| Formula | Space group | Case | Functional | Result | experiment |
|---|---|---|---|---|---|
| Sc2Ta3TiFe6 | I4mm | - | r2SCAN meta-GGA | electronic density of states near the Fermi level (within about 0.4 eV) 0.506 states/eV per atom; spin polarization ratio near the Fermi energy 42.92 %; highest Γ-point phonon frequency of the simulation cell 317.7 1/cm; highest spin magnetic moment among all atomic sites 1.188 μ_B; ScTi$_2$Fe$_3$–ScTa$_2$Fe$_3$ mixing energy (P4/mmm endmembers as reference) -7.645 meV per atom | - |
| PdPtAgGa | I4/mmm, no. 139 | - | r2SCAN meta-GGA | electronic density of states near the Fermi level (within about 0.4 eV) 0.260 states/eV per atom; highest Γ-point phonon frequency of the simulation cell 223.7 1/cm; Pt$_2$AgGa–Pd$_2$AgGa mixing energy (P4/mmm endmembers as reference) -15.60 meV per atom | - |
| Ti$_4$S$_5$Te$_3$ | P3m1, no. 156 | - | MS1 | electronic density of states near the Fermi level (within about 0.4 eV) 0.429 states/eV per atom | - |
| MoAs$_2$ | Pa$\bar{3}$, no. 205 | - | HSE06 hybrid DFT | electronic density of states near the Fermi level (within about 0.4 eV) 0.520 states/eV per atom; spin polarization ratio near the Fermi energy 36.49 %; highest spin magnetic moment among all atomic sites 2.341 μ_B | - |
| CdCu$_2$O$_3$ | Pmmn, no. 59 | - | DFT (PBEsol) | electronic density of states near the Fermi level (within about 0.4 eV) 0.292 states/eV per atom; highest Γ-point phonon frequency of the simulation cell 571.2 1/cm | - |
| GeAs$_2$ | Pa$\bar{3}$, no. 205 | - | WC | electronic density of states near the Fermi level (within about 0.4 eV) 0.363 states/eV per atom | - |
| Hf2ZrGa3Al6 | Fmmm | - | HISS+SOC | electronic density of states near the Fermi level (within about 0.4 eV) 0.231 states/eV per atom | - |
| TaTiW$_8$ | P$\bar{1}$, no. 2 | - | LDA (VWN) | electronic density of states near the Fermi level (within about 0.4 eV) 0.507 states/eV per atom | - |
| L12 Ni$_3$Sn | Pm$\bar{3}$m, no. 221 | - | SOGGA11 | electronic density of states near the Fermi level (within about 0.4 eV) 1.080 states/eV per atom | - |
| Pt$_5$Se$_6$Te$_4$ | P3m1, no. 156 | 1.5 GPa | r²SCAN+D3(BJ) | electronic density of states near the Fermi level (within about 0.4 eV) 0.300 states/eV per atom | - |
| In$_6$BiSbTe$_4$ | C2/m, no. 12 | - | OFR2 | electronic density of states near the Fermi level (within about 0.4 eV) 0.345 states/eV per atom | - |
| IrAuSn$_4$ | P4/mmm, no. 123 | - | r²SCAN+SOC | electronic density of states near the Fermi level (within about 0.4 eV) 0.381 states/eV per atom | - |
| SnZr$_3$STe$_7$ | P3m1, no. 156 | biaxially strained by -3.6% in the (0001) plane | optB88-vdW | electronic density of states near the Fermi level (within about 0.4 eV) 0.396 states/eV per atom | - |
| FeO | Cmc21 | on the lattice of CoO | DFT-LDA | electronic density of states near the Fermi level (within about 0.4 eV) 1.185 states/eV per atom; highest spin magnetic moment among all atomic sites 3.510 μ_B | FeO (Fm-3m): ordered moment 4.03 μB (for Fe, for the composition Fe₀.₉₉O, at 8 K, by neutron diffraction, on a powder) |
| GaAlNAs | Pmn2$_1$, no. 31 | - | DFT (PBEsol) | electronic density of states near the Fermi level (within about 0.4 eV) 0.078 states/eV per atom; Hill shear modulus 59.18 GPa; Hill-averaged Young's modulus 150.2 GPa; Voigt-Reuss-Hill Poisson ratio ν$_{VRH}$ 0.269; H$_V$ (empirical estimate) 8.937 GPa; polycrystalline longitudinal sound velocity 6.131 km/s | - |
| PbTiSe$_3$ | P$\bar{1}$, no. 2 | - | AM05 | electronic density of states near the Fermi level (within about 0.4 eV) 0.326 states/eV per atom | - |
| Y4Zr2C5N | Cm | - | r2SCAN meta-GGA | electronic density of states near the Fermi level (within about 0.4 eV) 0.514 states/eV per atom; highest Γ-point phonon frequency of the simulation cell 578.3 1/cm; Y$_2$ZrN$_3$–Y$_2$ZrC$_3$ mixing energy (P$\bar{3}$m1 endmembers as reference) 2.195 meV per atom | - |
| Ti$_4$IrPt$_3$Ge$_4$ | P$\bar{4}$3m, no. 215 | - | DFT (PBEsol) | electronic density of states near the Fermi level (within about 0.4 eV) 0.732 states/eV per atom; Hill shear modulus 50.15 GPa; Hill-averaged Young's modulus 137.0 GPa; highest Γ-point phonon frequency of the simulation cell 286.2 1/cm; TiPtGe–TiIrGe mixing energy (F$\bar{4}$3m endmembers as reference) -1.998 meV per atom; Voigt-Reuss-Hill Poisson ratio ν$_{VRH}$ 0.366 | - |
| CaNi4O8 | R-3m | -1.5% uniaxial strain along [0001], other dimensions held | PBEsol+SOC | electronic density of states near the Fermi level (within about 0.4 eV) 0.578 states/eV per atom; highest spin magnetic moment among all atomic sites 1.289 μ_B; largest magnitude of the atomic orbital moment μ$_L$ 0.097 μ_B | - |
| Si$_4$Ge$_3$C | Cm, no. 8 | - | r²SCAN+SOC | electronic density of states near the Fermi level (within about 0.4 eV) 0.060 states/eV per atom | - |
| CdPtIn | F$\bar{4}$3m, no. 216 | - | r²SCAN+rVV10+SOC | electronic density of states near the Fermi level (within about 0.4 eV) 0.408 states/eV per atom | - |
| Pt$_5$Ag$_4$ | I4/mmm, no. 139 | - | HISS | electronic density of states near the Fermi level (within about 0.4 eV) 0.342 states/eV per atom | - |
| Sc4Nb4SnGe3 | I4mm | - | AM05 | electronic density of states near the Fermi level (within about 0.4 eV) 0.781 states/eV per atom | - |
| AlGa2PSb2 | Cm | - | DFT (PBEsol) | electronic density of states near the Fermi level (within about 0.4 eV) 0.064 states/eV per atom; highest Γ-point phonon frequency of the simulation cell 343.5 1/cm | - |